formula  space group  functional  remark  ΔH<sub>f</sub> [eV/atom]  experiment
TaMoSe<sub>4</sub>  Cm  PBE+D3(BJ)  -  -0.7  -
ScInN<sub>2</sub>  R-3m  DFT (PBEsol)  doubtful: it includes the strain energy of another functional's geometry  -0.9  -
Th2S3-type Ti<sub>2</sub>O<sub>3</sub>  -  DFT (PBEsol)  -  -3.1  Ti2O3 (R-3c): formation enthalpy = -1521 kJ/mol (298 K, Kubaschewski thermochemical tables)
GaAlNAs  Pm  DFT (PBE)  doubtful: it includes the strain energy of another functional's geometry  -0.5  -
RbK2AuO  P4/mmm  DFT (PBEsol)  -  -0.7  -
TiTaSi<sub>4</sub>  C2/m  LAK  doubtful: it includes the strain energy of another functional's geometry  -0.3  -
CrPtTe<sub>2</sub>  P-3m1  DFT (PBEsol)  -  0.0  -
GeO<sub>2</sub>  P4<sub>3</sub>2<sub>1</sub>2  MACE-MPA-0 (machine-learned potential)  -  -1.8  GeO2 (amorphous): formation enthalpy = -128.4 kcal/mol (298 K)
Hf<sub>2</sub>TiS<sub>6</sub>  C2/m  DFT-LDA  doubtful: it includes the strain energy of another functional's geometry  -1.6  -
Nb<sub>3</sub>Mo<sub>4</sub>  C2/m  DFT (PBEsol)  doubtful: it includes the strain energy of another functional's geometry  -0.1  -
HfZrO4  P21  DFT-LDA  -  -4.0  -
MnCoSb<sub>4</sub>  P2/m  DFT (PBEsol)  -  -0.1  -